Simulation summary

[r2SCAN] orthorhombic niobium phosphide NbP3 in No. 62: energy of formation = -0.53 eV per atom
[r2SCAN] trigonal Zr2NH2 in No. 164: energy of formation = -1.16 eV per atom
[r2SCAN] tetragonal cesium lithium tungstate in No. 82: energy of formation = -2.42 eV per atom
[HSE06] tetragonal strontium tin sulfide Sr4SnS5 in No. 79: energy of formation = -1.94 eV per atom
[r2SCAN+D4] monoclinic Hg2SCN in No. 12: energy of formation = 0.19 eV per atom
[r2SCAN] tetragonal Pt2SeCl2 in No. 119: energy of formation = -0.53 eV per atom
[r2SCAN+rVV10] orthorhombic BiIO4 in No. 20: energy of formation = -0.81 eV per atom
[r2SCAN+rVV10] trigonal strontium silver iodide SrAgI in No. 164: energy of formation = -1.02 eV per atom
[rev-vdW-DF2] NbOBr2 in P-1: energy of formation = -1.64 eV per atom
[r2SCAN+U] rhombohedral magnesium molybdenum fluoride MgMoF6 in No. 148: energy of formation = -3.17 eV per atom
[r2SCAN+D4] Au(NH3)Br in P21/m: energy of formation = -0.38 eV per atom
[r2SCAN] rhombohedral gallium in No. 166: energy of formation = 0.10 eV per atom
[r2SCAN+rVV10] tetragonal sodium zinc titanium selenide Na2ZnTiSe4 in No. 121, ISPIN = 1: energy of formation = -1.14 eV per atom
[PBE] Mg2RhH6 in Fm-3m: energy of formation = -0.22 eV per atom
[optB86b-vdW] RbAuCl3 in C2/m: energy of formation = -1.19 eV per atom
[r2SCAN] monoclinic iodine pentoxide in No. 8: energy of formation = -0.19 eV per atom [measured: I2O5 (P21/c): formation enthalpy = -158.1 kJ/mol, or -0.2341 eV/atom]
[r2SCAN] orthorhombic zirconium titanium niobium arsenide ZrTiNbAs in No. 63: energy of formation = -0.75 eV per atom
[r2SCAN+rVV10] hexagonal strontium oxide in No. 194: energy of formation = -2.96 eV per atom [measured: SrO (Fm-3m): formation enthalpy = -592 kJ/mol (298 K, Kubaschewski thermochemical tables)]
[r2SCAN+rVV10] CsInPo2 in C2/c: energy of formation = -0.71 eV per atom
[HSE06] InS in Cmc21: energy of formation = -0.55 eV per atom [measured: InS (Pnnm): formation enthalpy = -133.9 kJ/mol, or -0.6939 eV/atom (298 K)]
[r2SCAN+rVV10] orthorhombic lithium mercury telluride Li2Hg2Te3 in No. 44: energy of formation = -0.56 eV per atom
[LDA] orthorhombic ScNi intermetallic in No. 63: energy of formation = -0.51 eV per atom [measured: ScNi (phase not stated): formation enthalpy = -89.3 kJ/mol (298 K, high temperature calorimetry)]
[r2SCAN] orthorhombic strontium lanthanum aluminum oxide Sr2LaAlO5 in No. 46: energy of formation = -3.32 eV per atom
[r2SCAN] tetragonal BeC7N2 in No. 119: energy of formation = -0.05 eV per atom